Simulation summary

With r2SCAN, we obtain for RbAuSe in Cmcm a high-frequency dielectric constant ε∞ (r2SCAN) of 4.58.
With r²SCAN+U, we obtain for Na2Ni3(PO4)2(OH)2 in C2/m, #12 a mass density of 3.82 g/cm3 and a ΔE vs. competing phases of -16 meV per atom.
With r²SCANh, we obtain for AgBS3 in Cc, #9 an E_f of -0.30 eV/atom.
Calculations on Hg3S2 in C2/c with HSE06+D3 yield an E_f of -0.17 eV/atom.
Calculations on Ba3Nd2O6 in R-3 with r2SCAN yield a mass density of 5.52 g/cm3.
Calculations on Li2MnTeSe in I212121, #24 with a study of an altermagnet's splitting in HSE06 (with r²SCAN's k-mesh correction) (remark: from a coarse k-mesh) yield an average altermagnetic splitting ⟨ΔE⟩ from HSE06 of 0.084 eV.
Calculations on NiVF7 in P-1 with r²SCAN+U yield a net magnetic moment μ of 0.00 μB per atom.
With HSEsol, we obtain for AlSi4C4N in R3m, #160 a calculated lowest direct bandgap of 3.42 eV, a mass density of 3.28 g/cm3 and a ΔE vs. competing phases of 28 meV per atom.
With r²SCAN+rVV10, we obtain for CsK2Cu2Cl7 in Ccce a mass density of 3.18 g/cm3, a ΔE vs. competing phases of 5 meV per atom and a cohesive energy per atom of 3.26 eV/atom.
Calculations on LuBiSe3 in Cmc21, #36 with vdW-DF3-opt2 yield an E_f of -1.04 eV/atom.
With r²SCAN+rVV10, we obtain for Rb6AlSb3 in P21/m, #11 a cell volume per atom of 39.7 Å3/atom. Experiment gives it a volume of 40.44 Å³/atom (diffraction).
With r²SCAN+rVV10, we obtain for CsMnI3 in Pm-3m an E_f of -1.20 eV/atom.
With r2SCAN, we obtain for RbCrI3 in P-1 an E_f of -1.04 eV/atom.
Calculations on Li2ScCu2Al in P4mm, #99 with PBE yield a cell volume per atom of 15.7 Å3/atom.
With r2SCAN, we obtain for LiRhBi in F-43m, #216 a net magnetic moment μ of 0.00 μB per atom.
With HSEsol, we obtain for GeAsSe in Pnna a calculated lowest direct bandgap of 2.52 eV, a mass density of 4.86 g/cm3 and a ΔE vs. competing phases of -23 meV per atom. As measured, it has a density of 5.03 g/cm³ (X-ray density, X-ray diffraction).
Calculations on InAlSb2 in R3m, #160 with r2SCAN yield a cell volume per atom of 32.2 Å3/atom.
Calculations on cubic Rb2GeF6 in Fm-3m with PBE0 yield an E_f of -2.89 eV/atom.
With PBE, we obtain for lithium molybdate (Li2MoO4) in P21, #4 a calculated energy band gap of 4.42 eV.
Calculations on LaPt2Si2 in P4/nmm, #129 with r2SCAN yield a mass density of 10.62 g/cm3, a cohesive energy per atom of 6.11 eV/atom and a N(EF) of 0.49 per eV per atom.
Calculations on copper(I) cyanide (CuCN) in P63mc, #186 with r2SCAN yield a mass density of 4.20 g/cm3 and a cohesive energy per atom of 5.01 eV/atom. In experiments on CuCN (phase not stated), the density is 2920 kg/m³ (298 K).
Calculations on Li2Ag2In in P41212, #92 with r2SCAN yield a cell volume per atom of 16.9 Å3/atom.
With vdW-DF-cx, we obtain for lutetium oxyhydride (LuHO) in P4/nmm, #129 an E_f of -2.19 eV/atom.
Calculations on RbMnFeF6 in P4/nmm, #129 with r²SCAN+U yield a cell volume per atom of 15.1 Å3/atom.
With r²SCAN+rVV10, we obtain for MnCrS2Cl in Pnma, #62 an E_f of -1.13 eV/atom.
With PBE, we obtain for TiVAl6 in P4/mmm a mass density of 3.53 g/cm3, a ΔE vs. competing phases of 2 meV per atom, a cohesive energy per atom of 4.25 eV/atom and a N(EF) of 0.35 per eV per atom.
With r²SCAN+rVV10, we obtain for ScSbSe2S in Pnma, #62 a cell volume per atom of 25.2 Å3/atom.
Calculations on SrSO4·2H2O in C2/c, #15 with r²SCAN+rVV10 yield a mass density of 2.76 g/cm3, a ΔE vs. competing phases of 19 meV per atom and a cohesive energy per atom of 4.38 eV/atom.
Calculations on K2MnPdCl6 in I4/m with r²SCAN+U yield a calculated lowest direct bandgap of 1.01 eV.
With r²SCAN+U, we obtain for LiMn2AsO6 in P1, #1 a largest atomic magnetic moment of 4.08 Bohr magnetons and an E(lowest non-FM order) − E(FM) of -16 meV per magnetic atom.
With r²SCAN+U, we obtain for Rb2KVF6 in Fm-3m, #225 (remark: the magnetic order is undecided) a largest atomic magnetic moment of 1.54 Bohr magnetons, a μ_0M_s of 0.13 T and an E(lowest non-FM order) − E(FM) of 0.0 meV per magnetic atom.
With r²SCAN+U, we obtain for potassium tetrafluoroferrate(III) (KFeF4) in P-6m2, #187 a largest atomic magnetic moment of 3.94 Bohr magnetons, a μ_0M_s of 0.00 T and an E(lowest non-FM order) − E(FM) of -54 meV per magnetic atom.